Simulation summary

With PBEsol, we obtain for the (10-10) surface of Nb2GaN [P63/mmc] (10.8 Å film) a surface energy of 2.58 J m-2.

Calculations on Cs2TeCl4I2 [I4/mmm, no. 139] with RS-DDH yield an optical transition energy (median) of 7.311 eV.

With MACE-MPA-0 (machine-learned potential), we obtain for Ca5SrSe6 [P-62m, no. 189] a cell volume per atom of 27.6 Å^3/atom.

With HSE06, we obtain for the (0 0 1) facet of ZrCuF6 [C2/m, no. 12] (12.4 Å thick) (remark: doubtful) a largest single-site spin moment (m_max) of 0.875 μB.

With LAK, we obtain for Bi at the Sn position (BiSn) in SnS2 [I-42d, no. 122] (site fraction 1/10) a M_tot per cell of 1 μB and a largest single-site spin moment (m_max) of 0.158 μB.

Calculations on Al substituting for Ge in NaGaGeS4 [I-4] (1 in 4) with PBEsol yield a M_tot per cell of 0.908 μB and a largest single-site spin moment (m_max) of 0.077 μB.

With PBEsol+DMFT, we obtain for the (1 0 0) facet of VLiF4 [Cmmm, no. 65] (9.6 Å thick) a largest long-lived d-shell local moment in the paramagnetic state of 1.964 μB and a largest instantaneous d-shell magnetic moment of 2.111 μB.

With r2SCAN+D4, we obtain for the (0 1 0) facet of Ag2AsSe3 [Imm2, no. 44] (12.0 Å thick) (remark: doubtful) a work function Φ of 5.39 eV.

With PET-OMAD-S (machine-learned potential), we obtain for GaTi2Ge3 [Amm2, no. 38] a formation energy of -0.52 eV/atom.

Calculations on the (001) surface of MnTiF6 [Fm-3m] (7.9 Å film) with PBEsol+SOC yield a magnetic moment per atom of 0.62 μ_B/atom.

Calculations on P at the S position (PS) (site 2 of 3) in Ge2S3Se [Cm, no. 8] (dopant: P, 8.33%) with optB88-vdW yield a M_tot per cell of 1 μB and a largest single-site spin moment (m_max) of 0.325 μB.

With r²SCAN, we obtain for Sc substituting for In in InAl3N4 [Cmmm] (1 in 4) a lattice parameter along the a axis of 5.968 Å, a lattice parameter b of 8.421 Å, a cell length c of 2.968 Å, a mean dopant–neighbour distance over the 6 closest atoms of 2.171 Å and a volume change per atom of -0.888 %.

Calculations on TiAu2 [I4/mmm] with WC yield a DOS within ~0.4 eV of E_F of 0.693 states/eV per atom, a DOS spin polarization near E_F of 24.52 % and a largest single-site spin moment (m_max) of 0.280 μB.

With HSE06, we obtain for NiPt2Co2Fe5 [P4mm, no. 99] a DOS within ~0.2 eV of E_F of 0.316 states/eV per atom, a DOS spin polarization near E_F of -35.92 % and a largest single-site spin moment (m_max) of 3.497 μB.

With HSE06, we obtain for Ti at the Ca position (TiCa) in brownmillerite Al2Ca2O5 (site fraction 1/8) a calculated widest band gap in the vicinity of the Fermi level of 3.213 eV, a calculated energy gap between occupied and unoccupied states of 2.100 eV, a M_tot per cell of 2 μB and a largest single-site spin moment (m_max) of 1.494 μB.

With r2SCAN+rVV10, we obtain for Ni2Co4PdPt5 [Imm2, no. 44] a magnetic moment per atom of 1.05 μ_B/atom.

With HSE06, we obtain for a neutral Ti-on-Ru antisite in Ti3Ru2Cu [P4/mmm] (24-atom cell, from the pure elements) (remark: doubtful: it includes the strain energy of another functional's geometry) a formation enthalpy of 2.87 eV.

With r²SCAN, we obtain for Sn at the Mg position (SnMg) in AlIn2MgSr [I-4m2, no. 119] (site fraction 1/5) a lattice parameter along the a axis of 4.654 Å, a cell length c of 12.27 Å, a mean dopant–neighbour distance over the 4 closest atoms of 2.916 Å and a volume change per atom of 1.168 %.

Calculations on a neutral S monovacancy (VS) in Co2FeS4 [I4_1/amd, no. 141] (supercell size: 28 atoms) with LDA yield a DOS within ~0.4 eV of E_F of 0.861 states/eV per atom, a DOS spin polarization near E_F of -22.33 %, a M_tot per cell of 9.101 μB and a largest single-site spin moment (m_max) of 2.974 μB.

With PBEsol, we obtain for NiLa5Te2 [Pbam, no. 55] a DOS within ~0.4 eV of E_F of 1.189 states/eV per atom, a G_VRH of 21.99 GPa, an isotropic Young's modulus in the Voigt–Reuss–Hill (VRH) scheme of 57.83 GPa, a Poisson's ratio (Hill) of 0.315, a longitudinal sound velocity v_l (polycrystalline) of 3.364 km s⁻¹ and a polycrystalline transverse sound velocity of 1.748 km s⁻¹.

Calculations on a neutral Sr vacancy in Sr4PbSe5 [I4/m] (30-atom cell, from the pure elements) with HSE06 yield a formation enthalpy of 6.76 eV.

With PBE0, we obtain for Zn3Ta2O8 [C2/c] a calculated widest band gap in the vicinity of the Fermi level of 6.158 eV and a calculated energy gap between occupied and unoccupied states of 6.158 eV. Measurements on Zn3Ta2O8 (C2/c) find a band gap of 4.5 eV (powder, UV-Vis diffuse reflectance).

With HISS, we obtain for a freestanding sheet of Hf2SSe3 an E_vac − E_VBM of 6.62 eV.

With LDA, we obtain for the (110) surface of In3P2Sb [Cmc21] (8.4 Å film) (remark: doubtful: it includes the strain energy of another functional's geometry) a surface energy of 0.56 J m-2.